Calculated properties

formula, space group, system, expt., method, result
hafnium diselenide (HfSe2), "P-3m1, trigonal", As_{i}, -, "r2SCAN+rVV10, against HSE06's band edges", "position of the defect's donor level below E_CBM 0.13 eV; acceptor ionisation energy (EA − EV) 1.03 eV; deepest defect energy level (above the VBM or below the CBM, whichever is closer) 0.36 eV"
Rh3CeB2, "P6/mmm, hexagonal", -, -, r²SCAN, rigidity modulus 106 GPa; Young's modulus (Y) 274 GPa
VCu2KSe4, "Ama2, orthorhombic", -, -, r2SCAN+rVV10, ΔHf -0.80 eV/atom
TiSc5N4, "C2/m, monoclinic", -, -, r²SCAN, K0 147 GPa
MgAg2GeTe4, "I-4, tetragonal", -, -, "the study of doping limits (r2SCAN, against HSE06's band edges)", p-type doping limit above the VBM 0.10 eV; n-type doping limit (E_CBM − EF) 0.437 eV
AlIr2O6, P42/mnm, -, -, r²SCAN, D_calc 9.33 g cm⁻³; decomposition energy (negative if stable) -9 meV/atom; E_coh 5.45 eV/atom; density of states at the Fermi level 0.35 per eV per atom
SnI4, P21/c, Te on I's site, -, the study of a defect in DD-RSH-CAM (with r2SCAN+rVV10's lattice and size correction), "DD-RSH-CAM donor ionization energy 2.38 eV; DD-RSH-CAM acceptor ionisation energy of the defect, measured from the valence band edge 2.53 eV; deepest defect level from the nearest band edge (DD-RSH-CAM) 1.48 eV"
BaSCNCl, "P2_1/m, monoclinic", -, volume 23.32 Å³/atom (diffraction), HSE06, atomic volume 23.9 Å3/atom
Cd2Mg2TeSe3, "C2, monoclinic", Tl_{Cd}, -, "the study of a defect (r2SCAN+rVV10, along one configuration coordinate)", defect luminescence FWHM at 300 K 0.40 eV; total Huang-Rhys (HR) factor of the defect centre 29.6
V2TiO4(310) surface, "Fd-3m, cubic", -, -, r2SCAN+U, adsorption energy of atomic hydrogen on a surface anion -0.29 eV
EuGe2-type strontium digermanide, -, -, -, r²SCAN, D_calc 5.08 g cm⁻³; decomposition energy (negative if stable) -47 meV/atom; E_coh 3.75 eV/atom; density of states at the Fermi level 0.09 per eV per atom
La2Rh2Au, Cmmm, -, -, RPBE, nitrogen adsorption energy calculated with the RPBE functional 0.35 eV
BiPd6Mn, "Fm-3m, cubic", -, -, r²SCAN, mean specific surface energy of the Wulff polyhedron 1.302 J/m2; ECS flatness 1; elongation of the equilibrium crystal habit 1; sphericity Ψ of the equilibrium particle shape 0.94; E_f of a 5 nm nanoparticle -0.135 eV/atom
RuGdO4, "C2/c, monoclinic", -, -, HSE06, theoretical bandgap energy 2.18 eV
Hf3MgN4, "Pm-3m, cubic", compare: mixture, -, PBEsol against the same mixture relaxed again, PBEsol decomposition energy ΔE_decomp (compound minus competing-phase mixture) -20 meV/atom
Al16Os7Sc6, "Fm-3m, cubic", -, -, r2SCAN+rVV10, D_calc 7.23 g cm⁻³; decomposition energy (negative if stable) 8 meV/atom; E_coh 5.65 eV/atom; density of states at the Fermi level 0.44 per eV per atom
NbNiLiO4, "P4_322, tetragonal", -, -, HSE06, theoretical bandgap energy 4.69 eV
AgCuZnSiTe4, I-4, -, -, r²SCAN, atomic volume 28.1 Å3/atom
cubic germanium telluride, -, -, "GeTe (R3m): shear modulus 23.4 GPa (ultrasonic pulse-echo time of flight), Young's modulus 50.9 GPa (resonant ultrasound spectroscopy at room temperature)", r2SCAN+rVV10, rigidity modulus 48 GPa; Young's modulus (Y) 111 GPa
Al2Ti, "P6_3/mmc, hexagonal", -, Al2Ti (I41/amd): density 3.512 g/cm³ (X-ray density), r²SCAN, D_calc 3.57 g cm⁻³; decomposition energy (negative if stable) 78 meV/atom; E_coh 4.35 eV/atom; density of states at the Fermi level 0.27 per eV per atom
Sn8Mg16Ge8SbP31(1-10) surface, "P1, triclinic", -, -, r²SCAN, surface energy γ 0.78 J/m2
MoScB4, "P6/mmm, hexagonal", -, -, r²SCAN, rigidity modulus 221 GPa; Young's modulus (Y) 512 GPa
β-LiAl, Fd-3m, -, "density 1.725 g/cm³ (δ, cubic)", r²SCAN, D_calc 1.77 g cm⁻³; decomposition energy (negative if stable) -16 meV/atom; E_coh 2.78 eV/atom; density of states at the Fermi level 0.16 per eV per atom
Y2MnCo2, Cmce, -, -, r²SCAN, site magnetic moment (max.) 3.59 μ_B; magnetisation μ0M 0.67 T; magnitude of the spin polarisation P at the Fermi energy 34 %; energy by which FM order is favored over the best competing order 14 meV per magnetic atom
Sr2Ge2Bi, "Cmmm, orthorhombic", -, -, r²SCAN, D_calc 6.07 g cm⁻³; decomposition energy (negative if stable) 51 meV/atom; E_coh 3.43 eV/atom; density of states at the Fermi level 0.40 per eV per atom
Pd7Fe5, "P4/mmm, tetragonal", -, -, GGA-PBEsol, mean energy for a set of vacant lattice sites 1.49 eV
Al4Zr2C5, "R-3m, rhombohedral", F_{i}, -, r²SCAN, net spin moment change of the simulation cell after inserting one fluorine atom 0.00 μ_B
lithium borocarbide (LiBC), "P6_3/mmc, hexagonal", -, -, "the study of doping limits (r2SCAN+rVV10, against HSE06's band edges)", n-type doping limit (E_CBM − EF) -1.05 eV; p-type doping limit above the VBM -0.66 eV; larger of the n-type and p-type doping limits -0.66 eV
NbHfB2, "Amm2, orthorhombic", -, -, r²SCAN, elongation of the equilibrium crystal habit 1.03; ECS flatness 1.1; Wulff area fraction of the main facet family 36 %; mean specific surface energy of the Wulff polyhedron 2.96 J/m2; E_f of a 5 nm nanoparticle -0.540 eV/atom; sphericity Ψ of the equilibrium particle shape 0.95
La2ZnTiO6, P21/c, -, "band gap 3.9 eV (powder, diffuse reflectance)", HSE06, "theoretical smallest direct band-gap energy Eg,dir 4.69 eV; theoretical SOC-corrected band gap 4.68 eV"
Pd3Se8, R-3, (10-11) surface, -, "RPA, on RPBE's structures", E_ads(H) from the RPA -0.11 eV
BaCa2I6, P-31m, (10-11) surface, -, r2SCAN+rVV10, electron affinity χ from a semilocal functional 2.51 eV; ionisation potential from a semi-local functional 6.73 eV